When BaPt2BiSb (P21/m) is calculated with HSE06, the calculated energy band gap is 0.00 eV.

When CuFe3Cr8S16 (R3m) is calculated with r2SCAN, the calculated energy band gap is 0.00 eV.

We ran HSE06 on Nb2Ir2SnGe (Pm) and found that its calculated energy band gap is 1.22 eV.

We ran HSE06 on SrTaO2N (Ima2) and found that its calculated energy band gap is 1.85 eV. In experiments on SrTaO2N (alloy, I4/mcm), the band gap is 2.2 eV.

We ran HSE06 on Mg4SnSi (P4/mmm) and found that its calculated energy band gap is 0.27 eV.

We ran HSE06 on Y2O2Te (Fddd) and found that its calculated energy band gap is 2.54 eV.

When BaSr7Cu3Co5O24 (Cm) is calculated with HSE06, the calculated energy band gap is 0.00 eV.

When SrNi2Sb2 (I4/mmm) is calculated with HSE06, the calculated energy band gap is 0.00 eV.

When SrInP (P3m1) is calculated with HSE06, the calculated energy band gap is 0.86 eV.

We ran HSE06 on Sr2CuPtO6 (I4/m) and found that its calculated energy band gap is 0.00 eV.

When Ba4Bi2O (I4/mmm) is calculated with HSE06, the calculated energy band gap is 1.06 eV.

When CaIn2As2 (P63/mmc) is calculated with HSE06, the calculated energy band gap is 0.56 eV.